FeAu in P4/mmm / WC / density of states N(E) averaged over approximately EF ± 0.2 eV: 0.894 states/eV per atom / spin polarization near EF: -74.46 % / largest local magnetic moment (spin contribution): 2.782 μ_B [measured: FeAu (P4/mmm): ordered moment = 2.5 μB (film, for Fe)]
CsLiGeF6 in P312 / DFT-PBEsol / ε(0): 5.4
Pt3RhCo6 in P3m1 / MACE-MPA-0 (machine-learned potential) / volume per atom: 13.1 A^3/atom
Ti-Al compound TiAl₈ in #139 / DFT-HSE06 / calculated bandgap: 0.00 eV
Ir-Cu-Al compound IrCu₃Al₄ in #65 / MACE-MPA-0 (machine-learned potential) / G_Hill: 43.72 GPa / VRH-averaged elastic modulus E: 119.6 GPa / Poisson's ratio from the Hill-averaged bulk and shear moduli: 0.368 / longitudinal wave speed cL in a polycrystal: 5.228 km/s / speed of sound (shear waves, polycrystal): 2.386 km/s / elastic-constant Debye temperature TD: 338.2 K
Bi₂Si₂O₇ in #12 / MN15-L / calculated lowest direct bandgap: 2.650 eV
FeLuNS in #123 / DFT-r2SCAN (remark: not the ground state) / formation energy from the elements: -0.98 eV per atom
BiBaPS₄ in #12 / TM / calculated bandgap: 0.00 eV
Co-Ni compound Co₃Ni in #166, biaxial ε∥ = -3%, (0001) plane / AM05 / volume per atom: 9.9 A^3/atom
Mg₃MnO₄ (magnesium manganese oxide) in #65 / DFT-PBEsol / me*: 0.33 m₀
ZrNa₂SeO₆ in #148 / DFT (LDA) / calculated bandgap: 1.68 eV
C4H8N10O8 in P-1, at 6 GPa / HSEsol (remark: doubtful) / me*: 3.39 m₀
CoTiGeSi in #31 / DFT-r2SCAN / calculated bandgap: 0.00 eV
BaYPb in I4/mmm / DFT-r2SCAN / formation energy from the elements: -0.69 eV per atom
Re₂Ba₆N₆O in #148 / PET-OMat-S (machine-learned potential) / K0: 46 GPa
YScCu₂O₄ (yttrium scandium copper oxide) in #164 / DFT-HSE06 / calculated bandgap: 3.94 eV
BaPbSn₂O₆ (barium lead tin oxide) in #25, -4.5% biaxial strain in (010), no Poisson relaxation / DFT-r2SCAN / mean distance to the closest neighbouring atom: 2.125 Å / shortest Pb–neighbor distance in the first coordination shell: 2.596 Å / maximum first-shell bond length around lead: 2.672 Å
NaScAg₂Cl₆ (sodium scandium silver chloride) in #146 / optPBE-vdW (remark: doubtful) / K0: 28 GPa
PbGeTeO₆ in #188 / mBEEF / me*: 0.42 m₀
BeHgZn₂Se₄ (beryllium mercury zinc selenide) in #160 / PET-OMAD-S (machine-learned potential) / G_Hill: 22.22 GPa / VRH-averaged elastic modulus E: 59.33 GPa / elastic stiffness coefficient c11: 88.86 GPa / elastic stiffness coefficient c12: 41.19 GPa / elastic stiffness coefficient c13: 40.77 GPa / elastic stiffness coefficient c33: 122.5 GPa
Ta-Co-Al compound Ta₂Co₂Al in #127, biaxial ε∥ = +3%, (001) plane / DFT-PBEsol (remark: doubtful: the k-mesh, or the interpolation on it, may be too coarse) / density of states N(E) averaged over approximately EF ± 0.2 eV: 0.704 states/eV per atom
MgTi₂C (magnesium titanium carbide) in #166, under +3.6% shear between [112̄0] and [0001] / vdW-DF-cx / density of states N(E) averaged over approximately EF ± 0.2 eV: 0.498 states/eV per atom / mean magnitude of the group velocity on the Fermi surface: 2.799 10⁵ m/s
niobium monoselenide (NbSe) in #63 / DFT-r2SCAN / elastic-constant Debye temperature TD: 405.9 K
Li2ThBi2 in P-3m1 / DFT-HSE06 / volume per atom: 28.2 A^3/atom